Crystal	Space group	Case	Method	Remark	Result	lab value
ordered In0.2Ga0.8As	I-4, no. 82	-	SevenNet-0 (machine-learned potential)	-	K_0 53 GPa	-
Si3CGe2	P3m1, no. 156	-	DFT (PBE)	-	electronic DOS in a window of about ±0.4 eV centered on the Fermi energy 0.129 states/eV per atom	-
fcc cobalt	-	neutral nitrogen interstitial defect, supercell size: 27 atoms, reference: pure elements	SevenNet-0 (machine-learned potential)	-	ΔE_f 0.92 eV	-
NiPdRuSi6	I4mm, no. 107	(100) surface, 3.9-Å-thick slab	DFT (PBE)	-	E_vac − E_F 4.42 eV	-
MgPbSSe	R3m, no. 160	(11-20) surface, 4.0-Å-thick slab	HSE06@PBE	-	electron affinity χ 2.54 eV	-
TaVC	P3m1	(11-20) surface, 4.5 Å film	MACE-MPA-0 (machine-learned potential)	-	surface energy σ 3.06 J m-2	-
Ni3PtGeSi	P3m1, no. 156	-	PW91	-	electronic DOS in a window of about ±0.4 eV centered on the Fermi energy 0.477 states/eV per atom	-
Ni3Cu3Al2	R-3m	(11-20) surface, 8.1 Å film	DFT (PBE)	-	E_vac − E_F 4.82 eV	-
Mg3Sb2	P-3m1	Ag substituting for Mg (7-fold site), 1 in 18	DFT (PBEsol)	-	substitutional energy 0.93 eV	-
ordered Hf0.25Ti0.75N	Pm-3m, no. 221	neutral titanium vacancy, 32 atoms/cell	DFT (PBEsol)	-	electronic DOS in a window of about ±0.4 eV centered on the Fermi energy 0.401 states/eV per atom	-
La4N3HF2	Pm, no. 6	-	PET-MAD-S 1.6 (machine-learned potential)	doubtful: the cell and its end members may not have kept one structure	mixing energy relative to La4N3F3 and La4N3H3 in the P2/m structure 6.316 meV per atom	-
BiMg2SbN4	I-4m2, no. 119	-	DFT (PBEsol)	-	calculated energy band gap 0.00 eV	-
ordered InSe0.75S0.25	-	isolated sheet	DFT (r2SCAN)	doubtful	IP 6.34 eV	-
ordered W0.75Mo0.25Se1.75Te0.25	P3m1, no. 156	neutral tellurium self-interstitial, 36 atoms/cell	rev-vdW-DF2	doubtful: the cells may differ in a second way, such as a distortion that only some of them made, so their differences needn't come from the stated change	calculated max. energy gap near E_F 0.515 eV; calculated energy gap between occupied and unoccupied states 0.515 eV	-
InGaSe2	R3m	sheet, 3 layers	PBE+D3(BJ)	doubtful	electron affinity χ 4.33 eV	-
Si2Ge2H	-	isolated sheet, outermost H replaced by Cl	DFT (PBEsol)	-	mean NN distance 2.269 Å; thickness t measured between outermost atomic centres 14.70 Å; minimum distance d_min from a substitution site to any atom in the rest of the slab 2.059 Å	-
MnCoSb6	C2/m	neutral Sb vacancy (site 1 of 4), 32-atom cell, from the pure elements	DFT (r2SCAN)	doubtful: it includes the strain energy of another functional's geometry	ΔE_f 1.73 eV	-
VTiSi4	Amm2, no. 38	-	DFT (PBE)	-	formation energy from the elements -0.42 eV atom⁻¹	-
Nb3CN2	Immm, no. 71	(010) surface, 6.6-Å-thick slab	DFT (PBE)	-	surface energy σ 1.40 J m-2	-
willemite-II silicon nitride	-	-	PET-OMat-S (machine-learned potential)	-	V/N 9.8 Å^3/atom	Si3N4 (P63/m): volume = 10.39 Å³/atom (200 K, diffraction)
NaRbHI	P4mm, no. 99	(110) surface, 6.1-Å-thick slab	PET-OMat-S+D3(BJ) (machine-learned potential)	-	surface energy σ 0.15 J m-2	-
xenotime-type lutetium arsenate	-	-	DFT (r2SCAN)	-	V/N 12.6 Å^3/atom	volume = 12.53 Å³/atom (diffraction)
Ge2CO2	I-4m2, no. 119	-	PBE+D3(BJ)	without LO-TO splitting	maximum zone-center phonon frequency (no LO-TO splitting) 792 cm-1	-
Nb4C2PS	P-6m2, no. 187	-	DFT (PBE)	-	formation energy from the elements -0.85 eV atom⁻¹	-
SnPbSSe	R3m, no. 160	indium on the tin site, 1 of 7 replaced	PET-OMat-S (machine-learned potential)	-	substitutional energy 0.14 eV	-
B1 lithium fluoride	-	-	DFT (PBEsol)	-	ε(0) 9.4	static permittivity = 9.2 (bulk value)
niobium diselenide (NbSe2)	P63/mmc, no. 194	isolated sheet, 2L	vdW-DF-C09	-	electronic DOS in a window of about ±0.2 eV centered on the Fermi energy 0.910 states/eV per atom	-
ordered Al0.75In0.25N	Cm, no. 8	(010) surface, 8.0-Å-thick slab	hybrid DFT (HSE06)	-	IP 6.09 eV	-
Sc3In2N5	C2/m	neutral N vacancy (next to 3 In and 3 Sc), 30-atom cell, from the pure elements	MACE-MPA-0+D3(BJ) (machine-learned potential)	-	ΔE_f 2.32 eV	-
Ga2InP3	Cmc21, no. 36	(110) surface, 11.6-Å-thick slab	HSE06@PBE	-	IP 5.80 eV	-
cubic diamond (carbon)	-	-	DFT (LDA)	-	V/N 5.5 Å^3/atom	volume = 5.67 Å³/atom (diffraction)
ordered Sn0.125Si0.875C	P3m1, no. 156	indium on the silicon site (site 5 of 7), 14.3% In substitution	WC	doubtful	net magnetic moment of the simulation cell (spin only) 0.138 μ_B; max. atomic spin moment m_s 0.044 μ_B	-